Simulation summary

Calculations on MgBeGeSiAs4 [I-4, no. 82] with SevenNet-0 (machine-learned potential) (remark: without LO-TO splitting) yield a highest optical phonon frequency at Γ of 432 cm^-1.
Calculations on Co2AlSi [P4/mmm, no. 123] with PBEsol+DMFT yield a maximum long-time d-shell magnetic moment in the paramagnetic phase of 0.300 μ_B, a max. d-shell μ_inst of 1.321 μ_B and a m*/m_band of 1.582.
Calculations on CaZnGa [P6_3/mmc, no. 194] (at 0.5 GPa) with r²SCAN yield a cell volume per atom of 21 Å^3/atom.
Calculations on CoB2 [Pmmn, no. 59] with PET-OMat-S (machine-learned potential) yield an E_form of -0.1 eV atom⁻¹.
With rVV10, we obtain for In5GaN2Bi4 [C2, no. 5] (remark: doubtful) a density of electronic states g(E) within roughly 0.4 eV on either side of the Fermi level of 0.394 states/eV per atom.
Calculations on Nb10SnPb [C2/m, no. 12] (ε = -2.25% along [100], all other strain components zero) with r²SCAN yield a lowest optical phonon frequency at Γ (imaginary shown as negative) of 61.97 cm^-1.
With LDA, we obtain for ZrTiTe4 [P2/m, no. 10] a cell volume per atom of 27 Å^3/atom.
With r²SCAN, we obtain for ZrAl2Ga [I4/mmm] (on the lattice of ZrAl2Si) a density of electronic states g(E) within roughly 0.2 eV on either side of the Fermi level of 0.271 states/eV per atom and an average Fermi velocity of 7.536 10⁵ m/s.
Calculations on α-Zr2N2S with PET-OMAD-S (machine-learned potential) (remark: without LO-TO splitting) yield a highest optical phonon frequency at Γ of 582 cm^-1.
With HSEsol, we obtain for Ta3Zn [Pm-3n, no. 223] a calculated electronic band gap of 0.0 eV.
With r²SCAN, we obtain for Cd2Sn2P3Sb [C2] a directionally averaged hole effective mass (harmonic mean) of 0.107 m_0 and a maximum phonon frequency at Γ (simulation cell) of 327.9 cm^-1.
With r²SCAN, we obtain for CdHg4S3Te2 [R3m, no. 160] a cell volume per atom of 30 Å^3/atom.
With PBEsol+D3, we obtain for InGa4Sb5 [I-4, no. 82] (remark: doubtful: it includes the strain energy of another functional's geometry) an E_form of -0.1 eV atom⁻¹.
With PBEsol, we obtain for CaMg3Se4 [Cm, no. 8] (at 2 GPa) a cell volume per atom of 25 Å^3/atom.
Calculations on V3IrRh2 [C2/m, no. 12] with PBEsol yield a cell volume per atom of 13 Å^3/atom.
Calculations on HfNb2N3 [P-6m2, no. 187] with r²SCAN yield a lattice parameter along the a axis of 3.016 Å, a c-axis lattice parameter of 16.69 Å, a crystal density of 10.27 g/cc and a mean NN distance of 2.217 Å.
With r²SCAN, we obtain for SrSnS3 [R-3c, no. 167] a lowest optical phonon frequency at Γ (imaginary shown as negative) of -70.81 cm^-1.
Calculations on FrBiF6 [R-3, no. 148] with r²SCAN (remark: without LO-TO splitting) yield a highest optical phonon frequency at Γ of 549 cm^-1.
With rev-vdW-DF2, we obtain for ZrTiMo2Si4 [Pm, no. 6] (remark: doubtful: it includes the strain energy of another functional's geometry) an E_form of -0.5 eV atom⁻¹.
Calculations on SrAg2PbS4 [I-42m, no. 121] (-0.75% uniaxial deformation along [100]) with r2SCAN+SOC yield a density of electronic states g(E) within roughly 0.2 eV on either side of the Fermi level of 0.550 states/eV per atom.
Calculations on RuCu4Al5 [P4/mmm, no. 123] with HSE12 yield a density of electronic states g(E) within roughly 0.2 eV on either side of the Fermi level of 0.171 states/eV per atom.
Calculations on Sr3Ca5As4 [C2, no. 5] (+2.25% shear deformation between [010] and [001]) with PBEsol (remark: without LO-TO splitting) yield a highest optical phonon frequency at Γ of 219 cm^-1.
With PBEsol, we obtain for RuCoAl2 [Cmmm, no. 65] a cell volume per atom of 12 Å^3/atom.
Calculations on TiMoC [Cm, no. 8] with PET-OMAD-S (machine-learned potential) yield a bulk modulus B of 232 GPa.
Calculations on V [Pm-3n, no. 223] with r²SCAN yield a density of electronic states g(E) within roughly 0.2 eV on either side of the Fermi level of 1.110 states/eV per atom and a ΔE vs. BCC of 39.46 meV per atom.
With rSCAN, we obtain for K2Be2PAs [P-6m2, no. 187] an electron effective mass of 0.45 m_0.
Calculations on TaAgAl [Imma, no. 74] with EAM (force field) yield a lowest optical phonon frequency at Γ (imaginary shown as negative) of -68.27 cm^-1.
With HSE06, we obtain for MgScPdZn [Imm2] a density of electronic states g(E) within roughly 0.4 eV on either side of the Fermi level of 0.468 states/eV per atom.
Calculations on NaIBr2 [C2/m, no. 12] with r²SCAN yield a cell volume per atom of 37 Å^3/atom.
Calculations on MgCd3STe3 [R3m, no. 160] with r²SCAN yield a calculated lowest direct band-gap energy E_dir of 0.943 eV.
With r²SCAN, we obtain for SrMgZnGa2 [I-4m2, no. 119] (at 1 GPa) a lowest optical phonon frequency at Γ (imaginary shown as negative) of 97.33 cm^-1.
Measurements on unstrained Si (Ia-3) find a volume of 18.26 Å³/atom (diffraction). With PET-MAD-S 1.6 (machine-learned potential), we obtain for Si [Ia-3] (-1.2% uniaxial strain along [111]) a cell volume per atom of 18 Å^3/atom.